Simulation summary

compound	symmetry	case	method	remark	result	lab value
rhombohedral CsBrF2	R-3m	-	SevenNet-l3i5 (machine-learned potential)	doubtful: it relaxed to a cell whose proportions differ from the given one's by over 8%	C44 0.81 GPa; Poisson's ratio ν_H in the Hill approximation 0.393; longitudinal wave velocity of the polycrystalline aggregate 1.729 km/s; shear sound speed (polycrystalline) 0.726 km/s; elastic Debye temperature θ_D 77.17 K	-
orthorhombic ZnCa4Te4S	Immm	-	PET-MAD-S 1.6 (machine-learned potential)	-	lowest optical-branch frequency at the BZ center (negative for an imaginary mode) -132.2 cm⁻¹	-
Ir3AgCu2Al2	Pmmm	-	PBEsol	-	N(E) within ~0.2 eV of E_F 0.428 states/eV per atom; Voigt–Reuss–Hill shear modulus 84.88 GPa; Young's modulus (Voigt–Reuss–Hill average) 225.6 GPa; Poisson's ratio ν_H in the Hill approximation 0.329; longitudinal wave velocity of the polycrystalline aggregate 4.977 km/s; shear sound speed (polycrystalline) 2.514 km/s	-
hexagonal tungsten mononitride (WN)	P63/mmc	lattice fixed to that of NbN	rSCAN	-	N(E) within ~0.2 eV of E_F 0.515 states/eV per atom	-
tetragonal rubidium magnesium lithium telluride (RbMgLiTe2)	I-4m2	-	HSE06	-	conduction-band effective mass 0.22 m₀	-
rhombohedral strontium orthovanadate (Sr3V2O8)	R-3m	(10-10) in-plane biaxial strain of -1%	HSE06	-	(10-10) out-of-plane strain 0.982 %	-
Cs4Pd2Te3Se	Pm	-	MACE-MPA-0 (machine-learned potential)	-	average volume per atom 38.1 Å³/atom	-
tungsten molybdenum rhenium sulfide (WMo2ReS8)	-	free-standing 2D crystal, -1% uniaxial strain along the shortest lattice vector	r²SCAN	-	vacuum work function 4.20 eV	-
rhombohedral titanium tantalum germanide (TiTa5Ge3)	R3	+1.6% (0001) biaxial strain, out-of-plane dimension fixed	r2SCAN+SOC	-	N(E) within ~0.2 eV of E_F 0.434 states/eV per atom	-
Ge2S3Te	-	free-standing 2D crystal, ε_biax = -1.6% in plane	HSE06	-	vacuum work function 5.10 eV	-
tetragonal Pt8Sn intermetallic	I4/mmm	-	PET-OMat-S (machine-learned potential)	-	bulk modulus 221 GPa	-
Sr3TiSiO7	I4mm	-	HSE06	-	computed smallest valence-to-conduction band gap at the same k-point 3.683 eV	-
tetragonal V2Zr2SiGe	I4mm	-	HSE06	doubtful: it includes the strain energy of another functional's geometry	E_f -0.84 eV/atom	-
tetragonal cesium lanthanum indium iodide (Cs2LaInI6)	P4/mmm	-	MACE-MPA-0 (machine-learned potential)	-	lowest optical-branch frequency at the BZ center (negative for an imaginary mode) -25.50 cm⁻¹	-
c-boron nitride	-	-	PBEsol	-	average volume per atom 5.9 Å³/atom	volume = 5.91 Å³/atom (diffraction)
tetragonal hafnium niobium oxide (Hf3NbO8)	P-4m2	(001) in-plane biaxial strain of -2.25%	LDA	-	computed E_g 0.00 eV	-
trigonal AgCu4In3 intermetallic	P3m1	-	TM	doubtful: it includes the strain energy of another functional's geometry	E_f 0.22 eV/atom	-
trigonal MgCd5SSe5	P3m1	-	PBEsol	-	shear sound speed (polycrystalline) 1.710 km/s; elastic Debye temperature θ_D 190.7 K	-
Sr3CaS4	P4/mmm	-	PBEsol	-	C13 19.60 GPa; C33 126.3 GPa; C44 27.25 GPa; Poisson's ratio ν_H in the Hill approximation 0.233; longitudinal wave velocity of the polycrystalline aggregate 5.430 km/s; shear sound speed (polycrystalline) 3.203 km/s	-
orthorhombic Pd3Au3In2 intermetallic	Pmmm	-1.5% uniaxial deformation along [001]	r²SCAN	-	lattice parameter along the a axis 4.145 angstrom; cell length b 4.173 angstrom; c-axis lattice parameter 7.886 angstrom; D_calc 13.87 g/cm3; average distance from each atom to its closest neighbor 2.840 angstrom; distance from palladium to the closest atom in its first coordination shell 2.813 angstrom	-
L1₂-ordered AgPt3	-	-	PBEsol	-	E_f 0.03 eV/atom	-
triclinic CdZnCu4Si2S4Se4	P1	+0.5% uniaxial deformation along [010]	MACE-MPA-0 (machine-learned potential)	-	average volume per atom 20.8 Å³/atom	-
monoclinic cesium potassium sodium telluride (CsKNa2Te2)	P21/m	-	HSE06	doubtful: it includes the strain energy of another functional's geometry	ΔE vs. P4mm order -3.309 meV atom⁻¹	-
Hf5Fe4Ga	P4/mmm	-	PBEsol	without LO-TO splitting	highest phonon wavenumber at q = 0 (without LO–TO splitting) 236 cm⁻¹	-
orthorhombic WAu3 intermetallic	Pmmn	-0.75% uniaxial deformation along [010]	LAK	-	N(E) within ~0.2 eV of E_F 1.014 states/eV per atom	-
Li2Sc2SiS6	Cc	-	PBEsol	-	static dielectric constant κ 10.0	-
monoclinic LaCa2SbO6	P21/c	-	r²SCAN	-	lattice parameter along the a axis 5.680 angstrom; cell length b 5.985 angstrom; c-axis lattice parameter 9.998 angstrom; D_calc 5.169 g/cm3; average distance from each atom to its closest neighbor 2.101 angstrom; cell angle beta (conventional cell) 124.3 deg	-
rhombohedral Pd3TeSe5	R3	-	LAK	doubtful: it includes the strain energy of another functional's geometry	E_f -0.18 eV/atom	-
monoclinic InScY2Na4S8	C2/m	(100) in-plane biaxial strain of +1%	HSE06	-	computed smallest valence-to-conduction band gap at the same k-point 2.186 eV; median optical excitation energy 6.808 eV	-
orthorhombic lead tin hafnium oxide (Pb2SnHf3O9)	Cmmm	lattice fixed to that of Pb2SnTi3O9	PBEsol	-	strong-absorption onset (α = 10 μm⁻¹) 3.143 eV; R at 589 nm 25.07 %; RI at 589 nm 2.996; extinction coefficient k at 589 nm 0.158; RI at 193 nm 2.532; extinction coefficient k at 193 nm 1.782	-
monoclinic bismuth disulfide (BiS2)	C2/m	P = 4 GPa	PBEsol	-	conduction-band effective mass 0.29 m₀	-
tetragonal Ag8Ni intermetallic	I4/mmm	(001) in-plane biaxial strain of +3%	PBEsol	-	computed E_g 0.00 eV	-